Simulation summary

[rVV10] SiCl4 (silicon(IV) chloride) [#121]: lowest optical phonon at the zone centre (negative if imaginary) = 62.00 cm⁻¹
[PBEsol] Al2Ga2P3As [P3m1]: lowest optical phonon at the zone centre (negative if imaginary) = 60.05 cm⁻¹
[r2SCAN] Sr2Cu2CoO2S2 [I4/mmm] (remark: doubtful: the run may have ended in a false, metastable or unconverged electronic or spin state): lowest optical phonon at the zone centre (negative if imaginary) = 66.12 cm⁻¹
[PET-OMat-S (machine-learned potential)] CaHfPt2Sn [#119]: lowest optical phonon at the zone centre (negative if imaginary) = 78.75 cm⁻¹
[WC] Al2Mg6N [#225], at the lattice parameters of Mg6In2N: lowest optical phonon at the zone centre (negative if imaginary) = 121.2 cm⁻¹
[LDA] CuAg [I41/amd]: lowest optical phonon at the zone centre (negative if imaginary) = 137.3 cm⁻¹
[rev-vdW-DF2] 1T-HfSe2 [P-3m1], +0.8% uniaxial strain along [1-100]: lowest optical phonon at the zone centre (negative if imaginary) = 93.16 cm⁻¹
[r²SCAN+D4] CuPS3 [#136], +3.6% axial strain in the [001] direction: lowest optical phonon at the zone centre (negative if imaginary) = 43.20 cm⁻¹, mean electronic relative permittivity = 6.843, long-wavelength refractive index (mean over directions) = 2.616
[r2SCAN] SrY2O4 (strontium yttrate) [#63]: lowest optical phonon at the zone centre (negative if imaginary) = 53.48 cm⁻¹, mean lattice thermal conductivity at 300 K = 8.464 W/(m K), mean lattice thermal conductivity at 300 K with a single isotope of each element = 8.480 W/(m K) [lab value: SrY2O4 (Pnma): thermal conductivity = 7.6 W/(m K) (polycrystal, 99% dense, 300 K, laser flash with DSC heat capacity)]
[HSE06+D3(BJ)] FeS (iron monosulfide) [#129], -1% axial strain in the [100] direction: lowest optical phonon at the zone centre (negative if imaginary) = 269.1 cm⁻¹
[HSE06] AgGeNi2 [#123] (remark: doubtful: it relaxed to a cell whose proportions differ from the given one's by over 8%): lowest optical phonon at the zone centre (negative if imaginary) = -40.56 cm⁻¹
[MACE-MPA-0+D3(BJ) (machine-learned potential)] Cl2FOP [#14], at a pressure of 6 GPa: lowest optical phonon at the zone centre (negative if imaginary) = 72.92 cm⁻¹
[PBEsol] MgZr3As [Pm-3m]: lowest optical phonon at the zone centre (negative if imaginary) = -69.39 cm⁻¹
[rVV10] CSe [Pnma], at 0.5 GPa: lowest optical phonon at the zone centre (negative if imaginary) = -63.47 cm⁻¹
[PET-OMat-S (machine-learned potential)] Zr8In [I4/mmm], on the lattice of Ti8In: lowest optical phonon at the zone centre (negative if imaginary) = 104.0 cm⁻¹
[PBEsol] Hf4SnC2As [P-6m2]: lowest optical phonon at the zone centre (negative if imaginary) = 66.91 cm⁻¹, resistivity from phonons at 300 K (in the basal plane) = 13.13 μΩ cm, resistivity from phonons at 300 K (along c) = 52.42 μΩ cm, electron-phonon coupling constant λ = 0.182, electrons' mean free path at 300 K = 15.60 nm